Simulation summary

Within DFT-PBEsol, monoclinic Sr₂W₃O₈ (C2/m, #12) (remark: doubtful: a missing or small moment may come from starting with too little spin, or none) is found to have a DOS within ~0.4 eV of E_F of 0.138 states/eV per atom. Within DFT-PBEsol, trigonal LaScO₃ (P3m1, #156) (remark: doubtful: the cell is unstable against strain in DFT) is found to have a stiffness matrix element C11 of 201.9 GPa, a stiffness matrix element C12 of 157.3 GPa, a stiffness matrix element C13 of 83.59 GPa, a stiffness matrix element C33 of 142.2 GPa and a stiffness matrix element C44 of 66.85 GPa. NiAs-type NbS (+1.5% [1-100] uniaxial strain) was studied in HSE12, where its DOS within ~0.2 eV of E_F equals 0.475 states/eV per atom, its avg. Fermi velocity v_F equals 7.458 10⁵ m/s, its ΔE vs. the undeformed cell equals 2.070 meV per atom and its axial stress under uniaxial loading (tensile positive) equals 2.997 GPa. Within CAM-B3LYP, hexagonal InLiO₂ (P6₃/mmc, #194) is found to have a calculated bandgap energy of 6.35 eV. In experiments on InLiO2 (I41/amd), the optical gap is 4.0 eV (from a Tauc plot, at an unstated temperature, by diffuse reflectance, on a powder). Within DFT-r2SCAN, tetragonal Ni₉AlSn₂ (I4/mmm, #139) (ordered, space group I4/mmm, 56% unlike pairs) is found to have a calculated bandgap energy of 0.00 eV. Within DFT-HSE06, monoclinic Pd₅Au (C2/m, #12) is found to have a formation energy of -0.05 eV/atom. rhombohedral BeHg₃Te₃S (R3m, #160) was studied in DFT-PBEsol, where its formation energy equals -0.20 eV/atom. Within TPSS, tetragonal Sr₄MgO₅ (I4/mmm, #139) (remark: doubtful: it includes the strain energy of another functional's geometry) is found to have a formation energy of -2.66 eV/atom. Within HSE06+D3, trigonal Cd₂Al₂Se₃Te₂ (P-3m1, #164) ((0001) plane strained biaxially by +3%) is found to have an atomic volume of 28.5 Å³/atom. Within DFT-PBEsol, monoclinic Sr₂CoB₂O₆ (C2/m, #12) is found to have a cell parameter a of 8.944 Å, a unit-cell edge length b of 5.133 Å, a c of 6.092 Å, a mass density of 4.748 g/cm³, a mean nearest-neighbour distance of 1.663 Å and a conventional-cell β of 118.4 degrees. rhombohedral Zr₂VFe₃ (R-3m, #166) (spin-parallel state) was studied in WC, where its DOS within ~0.2 eV of E_F equals 0.964 states/eV per atom, its spin polarisation in the vicinity of the Fermi level equals -25.95 % and its maximum local spin moment equals 0.981 μ_B. Within DFT-r2SCAN, tetragonal Lu₂Ni₃MnGe₄ (P-4m2, #115) (remark: doubtful) is found to have a formation energy of -0.62 eV/atom.